{"formula": "Li2GeO3", "sg": "Cmc21", "xc": "r²SCAN, at 0 K, by one route", "spontaneous polarisation [μC/cm²]": 78.7}
{"formula": "half-Heusler TiPtSn", "xc": "r²SCAN+rVV10", "theoretical band gap [eV]": 0.99}
{"formula": "B2CN2", "sg": "Pm", "xc": "r²SCAN+rVV10", "energy of formation [eV/atom]": -1.06}
{"formula": "KEuGe2O6", "sg": "P4/mmm", "xc": "r²SCAN", "theoretical least direct gap [eV]": 0.24}
{"formula": "W2Mn2FeB5", "sg": "Cmcm", "xc": "r²SCAN", "volume [Å³/atom]": 9.3}
{"formula": "MnBe2", "sg": "Fd-3m", "case": "spin-restricted", "xc": "r²SCAN", "theoretical band gap [eV]": 0.00}
{"formula": "Mg2Fe(CN)6", "sg": "P-31m", "xc": "r²SCAN", "mean linear thermal expansion at 300 K in the full quasi-harmonic approximation by r2SCAN [10⁻⁶/K]": 9.7, "share of the other modes' expansion at 300 K that stiffening modes cancel, by r2SCAN [%]": 8}
{"formula": "Mn2Co5Sb", "sg": "P4/mmm", "case": "transition: Curie", "xc": "PBE linear response", "Curie-Weiss temperature by linear response [K]": 1038, "magnon bandwidth by linear response [meV]": 883}
{"formula": "La3Nb2N6", "sg": "I4/mmm", "xc": "GGA-PBE", "volume [Å³/atom]": 15.3, "measured": "volume 15.17 Å³/atom (155 K, diffraction)"}
{"formula": "Na2TlGaSe4", "sg": "I-4", "xc": "r²SCAN+rVV10", "volume [Å³/atom]": 28.3}
{"formula": "Ba2HfMoO6", "sg": "P4/mmm", "xc": "r²SCAN+U", "remark": "the magnetic order is undecided", "largest atomic moment [μB]": 1.15, "magnetisation [T]": 0.00, "size of the spin polarisation at Fermi level [%]": 0.0}
{"formula": "UFeSi2", "sg": "P21/m", "xc": "r²SCAN", "volume [Å³/atom]": 16.1}